{"formula": "NaLaTaVO6", "sg": "Pc", "xc": "r²SCAN+U", "enthalpy of formation [eV per atom]": -3.1}
{"formula": "Li3CaY12O12N4", "sg": "Im-3m", "xc": "r2SCAN meta-GGA", "volume per atom [Å³/atom]": 13}
{"formula": "yttrium oxytelluride", "sg": "I4/mmm", "case": "temperature: 300", "xc": "Boltzmann equation in PET-MAD, on a structure that the potential relaxed and DFT didn't", "coherence fraction κ_C/κ_L at 300 K (MLIP, BTE) [%]": 1.17, "τ_4ph⁻¹/τ_tot⁻¹ for heat-carrying phonons at T = 300 K (machine-learned potential, Boltzmann equation) [%]": 10.0, "κ-weighted median phonon MFP (MLIP, BTE, 300 K) [nm]": 20.6, "aa component of the lattice thermal conductivity tensor at 300 K (phonon Boltzmann equation, ML interatomic potential) [W/m-K]": 13.84, "κ_lat along the b axis at 300 K from the phonon Boltzmann equation with a machine-learned potential [W/m-K]": 13.84, "lattice thermal conductivity along [001] at 300 K obtained by solving the BTE with MLIP force constants [W/m-K]": 5.06}
{"formula": "ZnAl2GeN4", "sg": "I-4", "case": "temperature: 600, doping: 21", "xc": "r2SCAN meta-GGA", "n-type power factor anisotropy at 600 K (best-axis peak over worst-axis value at the same doping)": 1.1, "hole complexity factor at 600 K and p = 10²¹ cm⁻³": 7.0, "best-to-worst-axis S²σ ratio at 600 K, at the hole concentration that maximizes the best-axis S²σ": 2.5}
{"formula": "(01-18) LiMgScTeSe2 surface", "sg": "R3m", "xc": "r2SCAN meta-GGA", "E_surf [J m-2]": 0.4}
{"formula": "SrCd3O4", "sg": "R-3c", "xc": "HSE06 hybrid DFT", "calculated minimum direct energy gap [eV]": 1.13, "energy above the lowest-energy combination of other phases [meV per atom]": 41}
{"formula": "Li2CuAgH4", "sg": "I-42m", "xc": "HSE06 hybrid DFT", "net magnetization [Bohr magnetons per atom]": 0.0}
{"formula": "TiTa3", "sg": "Fm-3m", "xc": "r2SCAN meta-GGA", "enthalpy of formation [eV per atom]": 0.1}
{"formula": "SrClF3", "sg": "P-6m2", "case": "(11-22) surface", "xc": "r2SCAN meta-GGA", "E_surf [J m-2]": 0.4}
{"formula": "Ti3Pd2CuO", "sg": "Fd-3m", "xc": "r2SCAN meta-GGA", "enthalpy of formation [eV per atom]": -1.1}
{"formula": "(211) TlBa2NbO6 surface", "sg": "I4/m", "xc": "r2SCAN meta-GGA", "E_surf [J m-2]": 1.0}
{"formula": "inverse trirutile V2WO6", "xc": "r²SCAN+U with independent particles and r²SCAN+U's gap, where absorption reaches 1 per μm", "photon energy at which the absorption coefficient reaches 1 μm⁻¹ [eV]": 1.10}
{"formula": "ZrRhIn", "sg": "P-62m", "case": "(11-21) surface", "xc": "r2SCAN meta-GGA", "E_surf [J m-2]": 1.5}
{"formula": "B2AsP", "sg": "P-4m2", "xc": "r²SCAN+rVV10", "density [g cm⁻³]": 4.21, "energy above the lowest-energy combination of other phases [meV per atom]": 21, "cohesive energy per atom [eV per atom]": 5.09}
{"formula": "Ba2PtIn2BiAs2", "sg": "P3m1", "xc": "r²SCAN+rVV10", "modulus of rigidity [GPa]": 23, "modulus of elasticity in tension [GPa]": 59}
{"formula": "chromium(II,III) fluoride", "sg": "C2/c", "xc": "r²SCAN+U", "net magnetization [Bohr magnetons per atom]": 0.0}
{"formula": "Ge2TeI2", "sg": "R-3m", "case": "carriers: both", "xc": "HSE06 hybrid DFT", "hole Fermi surface complexity factor (HSE06)": 1.1, "assured HSE06 complexity factor for holes": 1.1, "smallest HSE06 direct gap between the top two valence bands near the band edge [eV]": 0.86}
{"formula": "Ta2OsC3", "sg": "P-62m", "xc": "r2SCAN meta-GGA", "net magnetization [Bohr magnetons per atom]": 0.0}
{"formula": "KAgZn2As2Se6", "sg": "I222", "xc": "r2SCAN meta-GGA", "volume per atom [Å³/atom]": 26}
{"formula": "BeB2CN4", "sg": "I-42m", "xc": "HSE06 hybrid DFT", "net magnetization [Bohr magnetons per atom]": 0.0}
{"formula": "TiV2W", "sg": "Fm-3m", "case": "(210) surface", "xc": "r2SCAN meta-GGA", "E_surf [J m-2]": 2.7}
{"formula": "KAsS2", "sg": "R-3", "xc": "r²SCAN+rVV10", "bulk modulus B [GPa]": 17}
{"formula": "Pt7I8Br6", "sg": "Cmce", "xc": "r2SCAN meta-GGA", "density [g cm⁻³]": 6.60, "energy above the lowest-energy combination of other phases [meV per atom]": 32, "cohesive energy per atom [eV per atom]": 2.99}
{"formula": "hafnium oxide", "sg": "Pa-3", "xc": "r2SCAN meta-GGA", "modulus of rigidity [GPa]": 112, "modulus of elasticity in tension [GPa]": 294, "measured": "HfO2 (P21/c): shear modulus 109.2 GPa (powder, sonic resonance at room temperature); HfO2 (monoclinic, P21/c): Young's modulus 240 GPa (298 K)"}